Simulation summary

Q: What does PBEsol0 give for Na1 Nb1 O3 (R3c)?
A: The theoretical Eg (direct) is 4.778 eV.
Experiment gives Na1 Nb1 O3 (Pbcm) a smallest direct gap of 4.45 eV (295 K, spectroscopic ellipsometry).

Task: estimate the HSE06@PBE result for Br3 Cs1 Pb1 (Amm2).
Answer: theoretical Eg (direct) 2.332 eV

Task: estimate the LAK result for a freestanding sheet of Hf1 S4 Zr1 (+1.5% biaxial strain in its plane).
Answer: theoretical Eg (direct) 1.878 eV

Q: What does GGA-PBEsol give for CuAu-ordered InGaP2 (P-4m2)?
A: The theoretical Eg (direct) is 0.905 eV.
Experimentally, InGaP2 (alloy, F-43m) has a band gap of 1.9 eV (295 K).